crystal & symmetry & method & calculated band gap E$_{g}$ [eV] & measured \\
\hline
Ta7Al6 & R-3m & r²SCAN & 0.00 & - \\
Cu5 P1 Pd6 & No. 71 & r²SCAN & 0.00 & - \\
Al1 Ca3 N3 & No. 63 & HSE & 1.06 & - \\
In2 Mg3 Rh2 & No. 166 & r²SCAN & 0.00 & - \\
TiTcRuSb & F-43m & HSE & 0.67 & - \\
NaEu(C$_{2}$O$_{4}$)(SO$_{3}$)·3H$_{2}$O & No. 2 & HSE & 2.20 & - \\
PbGa2NpBr8 & P2/m & HSE & 1.38 & - \\
Ga5 Mg1 Ru6 & No. 71 & r²SCAN & 0.00 & - \\
HgC$_{4}$N$_{3}$H$_{5}$Cl$_{2}$ & No. 11 & GW (G0W0@r²SCAN) & 4.66 & - \\
K5 O5 Ta1 & No. 15 & HSE & 4.13 & - \\
Ag5Au3S4 & P1 & HSE & 1.38 & - \\
As1 Cd1 Na1 & No. 62 & HSE & 0.23 & - \\
Ni1 Pd3 & No. 58 & HSE & 0.00 & - \\
Br6 Pu1 Rb1 & No. 12 & HSE & 1.04 & - \\
As2 Ca1 Cu1 O7 & No. 14 & HSE & 4.43 & - \\
Br8 Cd2 Tc1 & No. 12 & r²SCAN+rVV10 & 1.47 & - \\
Ni1 Pt1 Si1 & No. 62 & HSE & 0.00 & Ni1 Pt1 Si1 (P-62m): band gap 0 eV (metallic, no gap) \\
C$_{8}$H$_{8}$Br$_{2}$O & No. 4 & HSE & 4.62 & - \\
In1 La3 Pt8 & No. 160 & r²SCAN & 0.00 & - \\
C$_{17}$H$_{11}$Cl$_{6}$NO$_{4}$ & No. 2 & r²SCAN+rVV10 & 4.02 & - \\
Pa1 Rb2 Sc2 Te6 & No. 12 & HSE & 1.69 & - \\
Ge1 Pt1 V2 & No. 123 & r²SCAN & 0.00 & - \\
Ca2 N2 O11 Ti6 & No. 8 & HSE & 2.95 & - \\
Sr3MgPtO6 & R-3c & HSE & 4.49 & - \\